Simulation summary

DFT-r2SCAN run on YZrNO2 [Pmma] finished: density = 5.385 g/cm³, mean distance to the nearest neighbour = 2.098 Å, lattice constant a = 5.973 Å, lattice constant b = 3.874 Å, lattice constant c = 6.027 Å, mean distance from the Y site to its first shell of neighbours = 2.179 Å
DFT-PBEsol run on ZnO, pressure: 8 GPa finished: lowest optical phonon at the zone centre (negative if imaginary) = 80.76 cm⁻¹
LAK run on ZnInGaTe4 [C2], -1.5% biaxial strain in the (001) plane finished: hole mass (harmonic mean over directions) = 0.259 m_e
LAK run on ZnSiO3 [C2/m] finished: calculated smallest direct gap = 3.456 eV
RPBE run on Cu3Sn [P-6m2] finished: volume = 16.5 Å³/atom; vs lab value: Cu3Sn (Cmcm): volume 14.28 Å³/atom (293 K, diffraction)
DFT-PBE run on α-Ti [P63/mmc] finished: resistivity times mean free path, ρλ (in the basal plane) = 12.77 10⁻¹⁶ Ω m², resistivity times mean free path, ρλ (along c) = 10.16 10⁻¹⁶ Ω m²
DFT-PBEsol run on forsterite (Mg2SiO4) [Pnma], +0.8% uniaxial strain along [100] finished: volume = 10.4 Å³/atom; vs lab value: unstrained Mg2SiO4 (Pnma): volume 10.37 Å³/atom (295 K, diffraction)
r2SCAN+rVV10 run on CoHfF6 [Fm-3m] (remark: doubtful: the run may have ended in a false, metastable or unconverged electronic or spin state) finished: density of states within about 0.2 eV of the Fermi level = 0.971 states/eV per atom
DFT (LDA) run on Ag2SnCl6 [P4/mnc] finished: hole mass (harmonic mean over directions) = 2.391 m_e
DFT (LDA) run on Cd3ZnSe4 [Cm] finished: bulk modulus = 63 GPa
PBE+U run on Ca4ScV2O9 [Fmm2] finished: largest spin moment on one atom = 1.450 μB
DFT-PBE run on HfTa2V4N7 [C2/m] finished: density of states within about 0.4 eV of the Fermi level = 0.521 states/eV per atom
DFT-r2SCAN run on rock-salt LaSb [Fm-3m], +1.5% biaxial strain parallel to (001) finished: volume = 36.3 Å³/atom; vs lab value: unstrained LaSb (Fm-3m): volume 34.35 Å³/atom (diffraction)
DFT-PBEsol run on HfNiGeSi [Pm], -2.4% biaxial strain in the (001) plane finished: calculated band gap = 0.00 eV
DFT-PBEsol run on CaAgPO4 [Cmcm] finished: calculated smallest direct gap = 2.812 eV
PBE+D3(BJ) run on perovskite KMgF3 [Pm-3m] finished: shear modulus (Hill average) = 47.41 GPa, Young's modulus (Hill average) = 116.8 GPa, elastic constant C11 = 136.8 GPa, elastic constant C12 = 40.51 GPa, elastic constant C44 = 46.91 GPa; vs lab value: shear modulus 48.86 GPa (perovskite, single crystal, 298 K, Hill average of single-crystal constants, ultrasonic pulse), C11 138 GPa, C12 44.1 GPa (298 K, ultrasonic pulse superposition), C44 49.83 GPa